Computed values

B2 N1 P1 (space group I4̄2d)
functional: r2SCAN
lattice constant a: 4.116 Å
cell parameter along the c axis: 8.120 Å
density ρ: 3.215 g/cm³
average nearest-neighbour interatomic distance: 1.714 Å

Sn4S7O (space group P1)
functional: MACE-MPA-0 (machine-learned potential)
Voigt–Reuss–Hill shear modulus: 8.51 GPa
Young's modulus E in the Hill approximation: 20.57 GPa
isotropic Poisson ratio (VRH): 0.208
aggregate compressional wave velocity VP: 2.589 km s⁻¹
transverse elastic wave velocity in the polycrystal: 1.571 km s⁻¹
Debye temperature from elastic constants: 168.8 K

Ag1 Cu1 In1 (space group Cc)
functional: HISS
V/N: 17 A^3/atom

Al1 Pd1 Sn1 (space group F4̄3m)
functional: HSE06
near-Fermi-level density of states (DOS, window half-width ≈ 0.2 eV): 0.273 states/eV per atom
Fermi-surface average of vF: 12.26 10⁵ m/s
Voigt–Reuss–Hill shear modulus: 33.36 GPa
Young's modulus E in the Hill approximation: 90.70 GPa
elastic stiffness constant C11: 144.4 GPa
elastic stiffness constant C12: 89.01 GPa

Ba3 Te6 Ti2 (space group I4/mmm)
functional: r2SCAN
remark: doubtful: the cell isn't fully relaxed
V/N: 37 A^3/atom

Ca2 Pd1 Pt1 (space group P4/mmm)
functional: LDA
ΔEf: -0.8 eV per atom

Al1 Ga1 In2 Sb4 (space group P4̄m2)
functional: SCAN0
computed Eg: 1.4 eV

Cu3 Li1 Te4 Ti1 (space group P4̄3m), +1.5% biaxial strain in the (111) plane
functional: r2SCAN
lattice constant a: 6.120 Å
density ρ: 5.479 g/cm³
average nearest-neighbour interatomic distance: 2.618 Å
shortest Cu–neighbor distance in the first coordination shell: 2.621 Å
largest Cu–ligand distance in the first coordination shell: 2.648 Å
lattice strain Δd/d0 of the (111) planes: -1.391 %
measured: unstrained Cu3 Li1 Te4 Ti1 (P-43m): a = 5.983 Å (single crystal, 293 K, single-crystal X-ray diffraction)